Sr2CuO2Cl2 [I4/mmm] by optPBE-vdW -> DOS near EF (about ±0.4 eV) 0.133 states/eV per atom
BeCuGaSe3 [Cm] by r²SCAN -> effective mass of electrons 0.16 mₑ
MgCdZnS3 [Imm2] by LDA -> effective mass of electrons 0.17 mₑ
(110)-oriented RbUAuTe3 surface [Cmcm], 8.3 Å film by r²SCAN -> largest local spin magnetic moment μ_spin 2.260 μB
(11-20)-oriented NaBeP surface [P-6m2], 3.7 Å film by HSE12s -> calculated bandgap 1.66 eV
ferroelectric lithium tantalate [R3c], Pb dopant on a Ta site, 1 in 8 by r²SCAN -> total magnetic moment per cell 1 μB, largest local spin magnetic moment μ_spin 0.146 μB
(010)-oriented NbV2W3Mo6 surface [Cmmm], 14.0 Å film by r²SCAN -> specific surface energy 3.74 J/m²
D022 VPt3 by vdW-DF-cx -> net magnetization 0.12 μB per atom [measured: saturation moment per atom = 0.025 μB (4.2 K, high-field magnetization to 150 kOe)]
Y2Ir4CuP3 [P-4m2], neutral Cu vacancy, 40-atom cell, from the pure elements by vdW-DF-cx (remark: doubtful: it includes the strain energy of another functional's geometry) -> formation enthalpy -0.33 eV
V2Te [P4/nmm], Br substituting for Te, 1 in 8 by PET-OMat-S (machine-learned potential) (remark: doubtful: it includes the strain energy of another functional's geometry) -> energy of substitution 0.03 eV
CdGa4Sb4S [R3m] by HSE06 -> length of lattice vector a 4.313 Å, c lattice constant 52.63 Å, mass density 5.348 g/cm^3, mean distance to the closest neighbouring atom 2.579 Å, shortest nearest-neighbor distance 2.318 Å
α-cristobalite GeO2 [P41212], Cu substituting for Ge, 1 in 8 by r²SCAN+rVV10 -> total magnetic moment per cell 3 μB, largest local spin magnetic moment μ_spin 1.107 μB
V4Co3Ru [Im-3m] by r²SCAN (remark: doubtful: the cells may be in different spin or electronic states, so their differences needn't come from the stated change) -> energy relative to the composition-weighted average of VRu and VCo in their Pm-3m forms -3.272 meV/atom
RuPt [C2/m], Ni dopant on a Pt site, 1 in 18 by PBEsol -> DOS near EF (about ±0.4 eV) 1.032 states/eV per atom
Ti4CrAlN2 [P-6m2] by HSE06 (remark: doubtful: it includes the strain energy of another functional's geometry) -> heat of formation -1.05 eV per atom
ordered Zr2Ge0.5Si0.5 [P4/mcc] by PBEsol -> heat of formation -0.83 eV per atom
corundum-type vanadium sesquioxide, Fe dopant on a vanadium site, 1 in 16 by HSE06 (remark: doubtful: it includes the strain energy of another functional's geometry) -> energy of substitution 3.32 eV
PtCu2Al [I-4m2], (100) surface, 7.5 Å film by r²SCAN -> specific surface energy 1.80 J/m²
W5Mo2 [R-3m], neutral W vacancy (next to 4 Mo and 4 W), 28-atom cell by PBEsol -> DOS near EF (about ±0.4 eV) 0.525 states/eV per atom
(10-10)-oriented VMoP2 surface [P-3m1], 5.4 Å film by MS1 -> specific surface energy 1.70 J/m²
Hf3S4Te2 [P3m1], neutral Hf vacancy (site 2 of 3), 36-atom cell, from the pure elements by rVV10 (remark: doubtful: the cell, or its vacuum, may be too small for this result) -> formation enthalpy 7.14 eV
Ti2In5 [P4/mbm], Ag dopant on an In site (site 1 of 2), 1 in 20 by HSE06 -> DOS near EF (about ±0.4 eV) 0.537 states/eV per atom
YBiO3 [R-3] by HSE06 -> calculated bandgap 4.00 eV [measured: YBiO3 (defective fluorite-type cubic, Fm-3m): smallest direct gap = 3.6 eV (film, spectroscopic ellipsometry and optical transmission)]
MgNiAu6 [P4/mmm], neutral Mg antisite on the Au site (site 1 of 2), 32-atom cell by GAM -> DOS near EF (about ±0.4 eV) 0.431 states/eV per atom